Simulation summary

Ba2ZrTiO6 (Fm-3m, No. 225), uniaxial strain ε = +2% along [001] by hybrid DFT (HSE06) → calculated smallest direct gap 3.868 eV
HfZrGe2O8 (Pmmm, No. 47), under biaxial strain of +2% in the (001) plane by DFT-PBEsol → calculated smallest direct gap 0.578 eV
WMoS3Se (P3m1, No. 156), at a pressure of 2 GPa by PBE+D3(BJ) → calculated smallest direct gap 1.681 eV
HfSnS2Se2 (C2, No. 5) by GW (G₀W₀@PBE) → calculated smallest direct gap 2.237 eV
Cs2SiF6 (Fm-3m, No. 225) by rev-vdW-DF2 → calculated smallest direct gap 6.955 eV
Te2V2O9 (Fdd2, No. 43), under biaxial strain of +1.5% in the (001) plane by DFT-PBEsol → calculated smallest direct gap 2.095 eV [measured: unstrained Te2V2O9 (Fdd2): band gap 2.0 eV (single crystal, absorption edge)]
2H-SiC, under biaxial strain of -1% in the (11-20) plane by revPBE → calculated smallest direct gap 3.937 eV [measured: unstrained SiC (3C, F-43m): smallest direct gap 6.0 eV (298 K)]
lonsdaleite (C), under biaxial strain of -1% in the (0001) plane by rSCAN → calculated smallest direct gap 5.373 eV [measured: unstrained C (diamond, Fd-3m): smallest direct gap 7.3 eV]
KLaZr2O6 (Pmm2, No. 25) by DFT (r2SCAN) → calculated smallest direct gap 4.008 eV
MgZnCd2O4 (Cmc21, No. 36) by DFT-PBEsol → calculated smallest direct gap 0.544 eV
Sr3HfF10 (Pmmm, No. 47) by AM05 → calculated smallest direct gap 4.922 eV
cubic CdS (F-43m, No. 216), under biaxial strain of -2% in the (001) plane by hybrid DFT (HSE06) → calculated smallest direct gap 2.183 eV [measured: unstrained CdS (sphalerite, F-43m): band gap 2.4 eV]
AlBN2 (P-6m2, No. 187) by HSEsol → calculated smallest direct gap 3.641 eV
TiSn3S3Se5 (P3m1), -0.5% biaxial strain in the (0001) plane by DFT (r2SCAN) → calculated smallest direct gap 0.554 eV
Cu2InAlO4 (P-3m1, No. 164), (10-10) biaxial strain, ε_∥ = +3%, ε_⊥ = 0 by hybrid DFT (HSE06) → calculated smallest direct gap 3.024 eV
Sr2CaWO6 (Pmmn) by DFT-PBE → calculated smallest direct gap 2.989 eV [measured: Sr2CaWO6 (P21/c): band gap 3.6 eV (powder, diffuse reflectance)]
chalcopyrite CuGaSe2 by r2SCAN+D3(BJ) → calculated smallest direct gap 0.347 eV [measured: band gap 1.7 eV (chalcopyrite)]
Sr3V2O8 (R-3m, No. 166), uniaxial strain ∥ [0001]: +2.4%, transverse dimensions constant by vdW-DF → calculated smallest direct gap 3.611 eV [measured: unstrained Sr3V2O8 (R-3m): band gap 3.75 eV (powder, UV-vis diffuse reflectance)]
BaAg2TiSe4 (I222) by DFT-PBEsol (remark: doubtful: the gap is so narrow that the bands may be crossed or inverted) → calculated smallest direct gap 0.031 eV
SnSi3 (R3m, No. 160) by hybrid DFT (HSE06) → calculated smallest direct gap 0.974 eV
Sn2GeSiO8 (P2/m, No. 10) by DFT-PBEsol → calculated smallest direct gap 1.098 eV
Sn3GeS8 (P2/m, No. 10) by rev-vdW-DF2 → calculated smallest direct gap 0.935 eV
AlIn3Sb4 (P-43m, No. 215) by r2SCANh → calculated smallest direct gap 0.755 eV
Mg3H4O5 (P-3m1, No. 164), uniaxial strain ε = -2% along [1-100] by rev-vdW-DF2 → calculated smallest direct gap 3.929 eV